First-principles data

crystal	space group	case	method	remark	result	observed
As3 Ga5 P1 Sb1	Imm2, #44	-	r2SCAN	-	heat of formation -0.40 eV per atom	-
Co6 Ge2 Si1 Zn3	Cmmm, #65	-	PBEsol+DMFT	-	largest persistent d-electron local moment in the paramagnet 0.180 μ_B; largest equal-time local magnetic moment of any d shell 1.332 μ_B; quasiparticle mass renormalisation 1.451	-
Al7 As2 P2 Sb3	R3m, #160	-	TASK	-	electron band mass 0.35 m_0	-
ordered In0.5Ga0.5P	R3m, #160	-	rev-vdW-DF2	-	theoretical band gap E_g 0.65 eV	In0.5Ga0.5P (phase not stated): band gap = 1.83 eV (p-type)
ordered Sr0.8Ca0.2S	I4/mmm, #139	-	r2SCAN	-	lowest optical phonon frequency at Γ (imaginary shown as negative) 55.66 1/cm; lattice thermal conductivity (κ_xx + κ_yy + κ_zz)/3 at 300 K 7.792 W m⁻¹ K⁻¹; κ_L perpendicular to c at 300 K 8.693 W m⁻¹ K⁻¹; directionally averaged lattice thermal conductivity at 300 K without isotope scattering 7.854 W m⁻¹ K⁻¹	-
ordered MgSe0.5Te0.5	R3m, #160	-	r2SCAN	-	unit-cell parameter a 4.379 Å; c-axis lattice parameter 21.52 Å; calculated density 3.557 g/cc; average nearest-neighbor distance 2.631 Å; minimum first-shell distance around Te 2.744 Å; longest Te bond length in the first coordination shell 2.791 Å	-
Ni5 Ta1	P-62m, #189	ε = -4.5% along [0001], all other strain components zero	EAM (force field)	without LO-TO splitting	highest Γ-point phonon frequency 350 1/cm	-
Ru1 Ti1	R-3m, #166	-	PBEsol	-	elastic constant C33 357.5 GPa; elastic constant C44 137.7 GPa; frequency of the highest optical mode at Γ in the computed cell 281.2 1/cm; ν_VRH 0.288; aggregate compressional wave velocity V_P 6.655 km s⁻¹; shear sound speed (polycrystalline) 3.628 km s⁻¹	-
TiO2 (titania)	Pmmn, #59	-	AM05	doubtful: it relaxed to a cell whose proportions differ from the given one's by over 8%	cell volume per atom 12.7 Å³/atom	TiO2 (P42/mnm): volume = 10.41 Å³/atom (diffraction)
Ca2CdZn2Te5	I-4m2	-	AM05+U	-	cell volume per atom 34.8 Å³/atom	-
Hg2 Mg1 S1 Se2	P3m1, #156	-	r2SCAN	doubtful	heat of formation -0.52 eV per atom	-
Mg2 Pd1 Ti2	I4/mmm, #139	-	PBEsol	-	elastic constant C33 135.0 GPa; elastic constant C44 62.04 GPa; ν_VRH 0.292; aggregate compressional wave velocity V_P 5.279 km s⁻¹; shear sound speed (polycrystalline) 2.863 km s⁻¹; Debye characteristic temperature from elastic data 364.7 K	-
AgGaS2 (AGS)	R3m, #160	-	r2SCAN	-	structural energy difference relative to the P3m1 form 31.54 meV atom⁻¹	-
Ag1 S1 Sc1 Se1	R3m, #160	-	PBEsol	-	heat of formation -1.18 eV per atom	-
WSnS2Se2	R3m	-	HSE06	doubtful	theoretical smallest direct gap 1.617 eV	-
Re1 S1 Se3 Ti1	P3m1, #156	-	BEEF-vdW	-	cell volume per atom 21.5 Å³/atom	-
Ta4Cr3	P6/mmm	-	AM05	-	theoretical band gap E_g 0.00 eV	-
Co1 Ge1 W1	P6_3mc, #186	-	HSE06	-	theoretical band gap E_g 0.00 eV	-
Ba1 Co2 Si2	I4/mmm, #139	-	HSE06	-	cell volume per atom 18.4 Å³/atom	-
Cd5SSeTe3	Cm	-	r2SCAN	-	heat of formation -0.64 eV per atom	-
HfSH2	R3m	-	HSE12s	-	cell volume per atom 10.7 Å³/atom	-
In2 Lu1 S2 Te2	Cm, #8	-	PBEsol	-	density of states N(E) averaged over approximately E_F ± 0.2 eV 0.325 states/eV per atom	-
F2 Se1 Te1 Y2	C2/m, #12	-	PBEsol	without LO-TO splitting	highest Γ-point phonon frequency 433 1/cm	-
La2 Sb1 Te1	P4/mmm, #123	-	PET-OMat-S (machine-learned potential)	-	cell volume per atom 34.5 Å³/atom	-